DFT results

FeSi (Pm-3m) was studied in PET-OMat-S (machine-learned potential), where its volume per atom equals 10.5 Å^3/atom.
Within r2SCAN meta-GGA, KCu3Se2 (P-3m1) (remark: doubtful: two programs disagree under PBEsol) is found to have a volume per atom of 25.4 Å^3/atom.
BSi2As (I-42d) (external pressure of 3 GPa) was studied in vdW-DF3-opt2, where its volume per atom equals 16.0 Å^3/atom.
TaNbRu (I4mm) was studied in r2SCAN meta-GGA, where its volume per atom equals 16.5 Å^3/atom.
Within GGA-PBEsol, BaAgF6 (R-3m) is found to have a volume per atom of 14.6 Å^3/atom.
Within GGA-PBEsol, LiScPtSi (F-43m) is found to have a volume per atom of 14.4 Å^3/atom.
Within PET-OMAD-S (machine-learned potential), Ga3AlSbP3 (Pm) is found to have a volume per atom of 22.0 Å^3/atom.
Ti4ZnInO2 (P-6m2) was studied in rev-vdW-DF2, where its volume per atom equals 13.6 Å^3/atom.
Within MS1, KCuH2 (C2/m) is found to have a volume per atom of 16.0 Å^3/atom.
BeCdSe2 (Pmn21) was studied in HISS+SOC, where its volume per atom equals 22.0 Å^3/atom.
Within GGA-PBEsol, Pb5SSe3Te (I4mm) is found to have a volume per atom of 29.0 Å^3/atom.
Within r2SCAN meta-GGA, MgZnSi2Sb3P (P1) is found to have a volume per atom of 26.3 Å^3/atom.
Within GGA-PBEsol, Mg5ZnO6 (P2/m) is found to have a volume per atom of 9.4 Å^3/atom.
Within r2SCAN+D3(BJ)-ATM, Nb2SiP (P4mm) is found to have a volume per atom of 15.6 Å^3/atom.
Within CAM-B3LYP, cubic cuprous nitride (uniaxial [111] strain of +1.5%) is found to have a volume per atom of 14.1 Å^3/atom. Measurements on unstrained Cu3N (Pm-3m) find a volume of 13.87 Å³/atom (diffraction).
Eu2FeH6 (Fm-3m) (+1% isotropic strain within the (001) plane) was studied in MACE-MPA-0 (machine-learned potential), where its volume per atom equals 10.7 Å^3/atom.
In4GaAs2Bi3 (R3m) was studied in r2SCAN meta-GGA, where its volume per atom equals 33.1 Å^3/atom.
Cd2MgHg2ZnS6 (Cm) was studied in GGA-PBEsol, where its volume per atom equals 23.5 Å^3/atom.
gallium(III) antimonide (GaSb) (+1% isotropic strain within the (001) plane) was studied in GGA-PBEsol, where its volume per atom equals 28.8 Å^3/atom.
ZrSn2S2Se4 (P3m1) was studied in rVV10, where its volume per atom equals 25.7 Å^3/atom.
Within GGA-PBEsol, KNa2LaI6 (R3) is found to have a volume per atom of 42.1 Å^3/atom.
Within DFT-LDA, Zn3Al (C2/m) is found to have a volume per atom of 14.3 Å^3/atom.
RbRhTe2 (R-3m) was studied in r2SCAN meta-GGA, where its volume per atom equals 29.5 Å^3/atom.
Within GGA-PBEsol, Cu4MnSe4 (I-42m) (external pressure of 8 GPa) is found to have a volume per atom of 17.1 Å^3/atom.